formula, symmetry, case, functional, mean atomic volume [A^3/atom], experimental value
RuTi2Si2, Immm, biaxially strained by +0.8% in the (001) plane, TM, 14.7, -
bismuthinite (bismuth trisulfide), -, -, rVV10, 26.0, volume 25.35 Å³/atom (diffraction)